{"compound": "TiAs2O7", "space_group": "C2/c, #15", "method": "r2SCAN", "electronic contribution to the dielectric constant from r2SCAN": 4.01}
{"compound": "Ga5As3Te3", "space_group": "Cm", "method": "r2SCAN", "electronic contribution to the dielectric constant from r2SCAN": 11.32}
{"compound": "BaCu2SnSe4", "space_group": "Ama2, #40", "method": "r2SCAN", "electronic contribution to the dielectric constant from r2SCAN": 8.58}
{"compound": "CdAl4Sb4S", "space_group": "R3m", "method": "r2SCAN", "electronic contribution to the dielectric constant from r2SCAN": 9.19}
{"compound": "LiSb3O8", "space_group": "P2_1/c, #14", "method": "r2SCAN", "electronic contribution to the dielectric constant from r2SCAN": 3.97}
{"compound": "brownmillerite Sr2ScGaO5", "method": "r2SCAN", "electronic contribution to the dielectric constant from r2SCAN": 3.65}
{"compound": "Cs3GeTe3", "space_group": "C2/c, #15", "method": "r2SCAN", "electronic contribution to the dielectric constant from r2SCAN": 5.02}
{"compound": "scheelite-type ScVO4", "method": "r2SCAN", "electronic contribution to the dielectric constant from r2SCAN": 5.55}
{"compound": "NaGaTe2", "space_group": "I4/mcm, #140", "method": "r2SCAN", "electronic contribution to the dielectric constant from r2SCAN": 8.35}
{"compound": "Ag2Ti4O9", "space_group": "C2/m", "method": "r2SCAN", "electronic contribution to the dielectric constant from r2SCAN": 5.36}
{"compound": "SrZn4O5", "space_group": "P3m1, #156", "method": "r2SCAN", "electronic contribution to the dielectric constant from r2SCAN": 4.29}
{"compound": "Hg2Sb3Cl", "space_group": "C2/c, #15", "method": "r2SCAN", "electronic contribution to the dielectric constant from r2SCAN": 13.26}
{"compound": "α-Zn2V2O7", "space_group": "C2/c", "method": "r2SCAN", "electronic contribution to the dielectric constant from r2SCAN": 4.15}
{"compound": "inverse spinel Zn2SnO4", "space_group": "Imma, #74", "method": "r2SCAN", "electronic contribution to the dielectric constant from r2SCAN": 4.08, "lab value": "Zn2SnO4 (Fd-3m): electronic permittivity = 4.06 (film, optical reflectance)"}
{"compound": "Y3InO6", "space_group": "R-3, #148", "method": "r2SCAN", "electronic contribution to the dielectric constant from r2SCAN": 3.80}
{"compound": "AuIn5Te8", "space_group": "P-42m, #111", "method": "r2SCAN", "electronic contribution to the dielectric constant from r2SCAN": 10.39}
{"compound": "MgGa2O4", "space_group": "P21/c", "method": "r2SCAN", "electronic contribution to the dielectric constant from r2SCAN": 3.11}
{"compound": "Lu3AlO6", "space_group": "R-3", "method": "r2SCAN", "electronic contribution to the dielectric constant from r2SCAN": 3.73}
{"compound": "MoN2", "space_group": "P-6m2, #187", "method": "r2SCAN", "electronic contribution to the dielectric constant from r2SCAN": 14.88}
{"compound": "chalcopyrite BeSnP2", "method": "r2SCAN", "electronic contribution to the dielectric constant from r2SCAN": 9.81}
{"compound": "LiSr2NH2", "space_group": "Pnma, #62", "method": "r2SCAN", "electronic contribution to the dielectric constant from r2SCAN": 4.79}
{"compound": "KSb2Se4", "space_group": "P-1, #2", "method": "r2SCAN", "electronic contribution to the dielectric constant from r2SCAN": 9.66}
{"compound": "Ruddlesden–Popper Ba3Sn2O7", "method": "r2SCAN", "electronic contribution to the dielectric constant from r2SCAN": 4.11}
{"compound": "Mg4Sb2O9", "space_group": "P-3c1, #165", "method": "r2SCAN", "electronic contribution to the dielectric constant from r2SCAN": 3.38}
{"compound": "LiMgAlSe3", "space_group": "Cm, #8", "method": "r2SCAN", "electronic contribution to the dielectric constant from r2SCAN": 4.46}
{"compound": "LuBiO4", "space_group": "P4/nbm, #125", "method": "r2SCAN", "electronic contribution to the dielectric constant from r2SCAN": 5.77}
{"compound": "Ga2Si2O7", "space_group": "P2_1/c, #14", "method": "r2SCAN", "electronic contribution to the dielectric constant from r2SCAN": 3.03}
{"compound": "Sr3Ga4O9", "space_group": "P-1, #2", "method": "r2SCAN", "electronic contribution to the dielectric constant from r2SCAN": 3.12}
{"compound": "kesterite-type Cu2MgSnSe4", "method": "r2SCAN", "electronic contribution to the dielectric constant from r2SCAN": 11.27}
{"compound": "Mg4HgS5", "space_group": "R3m, #160", "method": "r2SCAN", "electronic contribution to the dielectric constant from r2SCAN": 4.47}
{"compound": "ZnAl2Te4", "space_group": "I-4, #82", "method": "r2SCAN", "electronic contribution to the dielectric constant from r2SCAN": 7.37}
{"compound": "Ag2HgSnSe3S", "space_group": "Cm, #8", "method": "r2SCAN", "electronic contribution to the dielectric constant from r2SCAN": 11.64}